DFT results

When tetragonal BaGaAlSe4 (barium gallium aluminum selenide) [#125] is calculated with MS0, the electron band mass is 0.34 m0.

We ran DFT (r2SCAN) on anatase HfO2 [I41/amd] (-2% uniaxial strain along [001]) and found that its lattice parameter along the a axis is 4.003 Å, its cell length c is 10.27 Å, its ρ_calc is 8.501 g cm⁻³, its nearest-neighbor distance averaged over all atoms is 2.054 Å, its shortest Hf–neighbor distance in the first coordination shell is 2.054 Å and its longest Hf bond length in the first coordination shell is 2.103 Å. Experimentally, unstrained HfO2 (phase not stated) has a density of 10.2 g/cm³.

We ran DFT (LDA) on tetragonal CsLiHgS2 (cesium lithium mercury sulfide) [#119] and found that its enthalpy of formation is -1.04 eV atom⁻¹.

We ran DFT (r2SCAN) on AlB2-type YB2 [P6/mmm] and found that its ρλ product along [001] is 14.95 10⁻¹⁶ Ω m².

When ZrHfNiSi3 [Amm2] is calculated with DFT-PBEsol, the Debye temperature from elastic wave velocities is 388.6 K.

When Na2CaGeCl6 [R3] (at 0.5 GPa) is calculated with DFT (r2SCAN), the cell volume per atom is 25.3 Å^3/atom.

We ran DFT (LDA) on open-framework Si (Si24) [Cmcm] (+0.5% biaxial strain in the (010) plane) and found that its cell volume per atom is 21.3 Å^3/atom. When unstrained Si (Fd-3m) is measured, the volume is 20.02 Å³/atom (diffraction).

When trigonal intermetallic CaLaZnCu [#156] is calculated with r²SCAN+SOC, the theoretical E_gap is 0.00 eV.